Calculated properties

| Compound | Space group | experiment | Method | Computed E$_g$^dir [eV] | Computed band gap with SOC [eV] |
|---|---|---|---|---|---|
| orthorhombic SnBr$_2$ | Pnma | band gap = 3.4 eV, band gap = 3.4 eV (powder, 300 K, diffuse reflectance) | HSE06 | 3.17 | 3.06 |